Simulation summary

Compound & Space group & System & Theory & Calculated band-gap energy [eV] & experimental value \\
\hline
GeSi2C2Sn & P3m1 & +1.8% shear strain between [1-100] and [11-20] & LDA & 0.0 & - \\
palladium cadmium arsenide (Pd$_{5}$CdAs) & P4/mmm & - & HISS & 0.0 & - \\
MnP-type GePt & Pnma & (100) biaxial strain, ε = -0.75% & r²SCAN & 0.0 & unstrained GePt (B31, Pnma): band gap = 0 eV (a metal, no gap) \\
Mg2ClI3 & Pm & - & HSE06+D3 & 4.4 & - \\
CaS2 & Immm & - & HSE06 & 1.3 & - \\
Ge$_{2}$O$_{7}$Y$_{2}$ & C2/m & - & HSE06 & 5.9 & - \\
indium gallium aluminum arsenide (InGa$_{2}$AlAs$_{4}$) & P3m1 & - & GW (G0W0@HSE06) & 1.4 & - \\
C$_{2}$H$_{3}$AgClN & P2$_{1}$/m & - & GW (G0W0@r2SCAN) & 5.7 & - \\
scandium aluminum nitride (Sc$_{5}$AlN$_{6}$) & P$\bar{3}$m1 & - & B3PW91 & 1.4 & - \\
Ag2Zn3Al3 & R32 & - & PBEsol & 0.0 & - \\
TeS & P1 & - & SCAN+rVV10 & 0.9 & - \\
zinc gallium tin nitride (ZnGa$_{2}$SnN$_{4}$) & Pmm2 & - & r²SCAN & 0.2 & - \\
strontium gold indium germanide (SrAuIn$_{2}$Ge) & I4mm & uniaxial strain ∥ [110]: +0.5% & HSE03 & 0.0 & - \\
AuBaSbTe$_{3}$ & P2$_{1}$/m & - & B1WC & 1.0 & - \\
barium strontium lead sulfide (BaSr$_{2}$Pb$_{3}$S$_{6}$) & C2/m & - & EV93 & 2.4 & - \\
C$_{3}$FLa$_{2}$LiO$_{9}$ & P$\bar{6}$m2 & - & HISS & 6.9 & - \\
potassium copper oxide (KCuO$_{2}$) & Cmcm & - & HSE06 & 3.0 & - \\
tantalum sulfide (Ta$_{3}$S$_{2}$) & I4/mmm & - & sX-LDA & 0.0 & - \\
AsGaIn$_{5}$P$_{5}$ & P3m1 & under biaxial strain of +2% in the (11$\bar{2}$0) plane, other dimensions fixed & HSE06 & 0.7 & - \\
La4Ti3O12 & R-3 & +0.75% biaxial strain in the (0001) plane & PBEsol+U & 3.2 & La4Ti3O12 (R-3): optical gap = 3.9 eV (at an unstated temperature, from a diffuse-reflectance Tauc plot, on a powder) \\
lithium thorium lead selenide (Li$_{2}$ThPbSe$_{4}$) & P2/m & - & r2SCAN+SOC & 1.6 & - \\
L21 Cu$_{2}$InSc & - & (001) biaxial strain, ε = -2% & MS-PBEl & 0.0 & - \\
Ni-Co-Cu compound Ni$_{3}$Co$_{2}$Cu & P$\bar{3}$m1 & - & r2SCAN+rVV10 & 0.0 & - \\
AsGa$_{4}$N$_{3}$ & P3m1 & (10$\bar{1}$0) biaxial strain, ε = +1.5% & HSE12 & 0.0 & - \\
magnesium nickel phosphide (MgNiP) & P$\bar{6}$m2 & - & SCAN & 0.0 & - \\
Zn-Sc-Ir-Pt compound ZnScIrPt & F$\bar{4}$3m & - & r2SCAN+rVV10 & 0.0 & - \\
Mg4Nb2O9 & P63/m & - & PBEsol & 4.0 & - \\
Ni3Sn-type Mn$_{3}$Sn & - & - & HSEsol & 0.0 & band gap = 0 eV (a metal, no gap) \\
SbScSe & I4/mmm & - & HSE12s & 0.0 & - \\
As$_{2}$SSc$_{3}$ & Immm & (100) biaxial strain, ε = -1% & HSE06 & 0.0 & - \\
titanium molybdenum boride (Ti$_{2}$MoB$_{2}$) & P4/mbm & - & HSE06 & 0.0 & - \\
Y-Pt-Al compound YPt$_{2}$Al & P6$_{3}$/mmc & - & rMS-RPBEl & 0.0 & - \\